Calculated properties

tetragonal Tl3Th2 (space group P4/m, tetragonal), (310)-oriented surface by DFT (r2SCAN) → work function 3.4 eV
tetragonal SnCdTl2Te4 (space group I-42m, tetragonal) by perturbation theory (r2SCAN) → electronic permittivity, as AMSET was given it 11.7
CuHg2AlTe4 (space group I-4), temperature: 300, grain: 20, mass of: Hg, mass: 65.4 by Boltzmann equation in r2SCAN, with Hg's mass set to 65.4 → mean lattice thermal conductivity in grains of 20 nm at 300 K by the Boltzmann equation in r2SCAN, with one element's mass changed 0.79 W/(m K)
tetragonal Zn3Rh4Ge (space group P4/mmm, tetragonal), element: Zn by PBEsol, harmonic → root-mean-square displacement of Zn along one axis at 298 K by PBEsol 0.069 Å
half-Heusler ScNiSb (space group F-43m) by r2SCAN+rVV10 → volume 19 Å³ per atom
orthorhombic AuMgCa (space group Pnma, orthorhombic) by the Boltzmann equation for a metal (r2SCAN, scaled by Ziman's formula, with PBEsol's spin-orbit correction) → phonon-limited resistivity at 77 K by Ziman's formula in r2SCAN, with any correction for spin-orbit coupling 3.65 μΩ cm
monoclinic V2Co2O7 (space group P2_1/c, monoclinic) by DFT (r2SCAN) → density 4.37 g/cm³, energy above competing phases -8 meV/atom, cohesive energy 5.60 eV/atom
tetragonal InNiMg4 (space group P4/mmm, tetragonal) by DFT (r2SCAN) → shear modulus 22 GPa, Young's modulus 59 GPa
monoclinic Nb3SBr6Cl (space group Cm, monoclinic) by hybrid DFT (HSE06) → theoretical band gap 1.6 eV
beta-PbO2 (space group P42/mnm) by DFT (r2SCAN) → volume 14 Å³ per atom; vs experiment: volume 13.87 Å³/atom (diffraction)
orthorhombic La4Te3 (space group Cmmm, orthorhombic), (201)-oriented surface by DFT (r2SCAN) → work function 2.9 eV
orthorhombic AgCNO (space group Cmcm, orthorhombic) by rev-vdW-DF2 → density 3.88 g/cm³, energy above competing phases 875 meV/atom; vs experiment: density 4.107 g/cm³ (orthorhombic, single crystal, X-ray density, X-ray diffraction)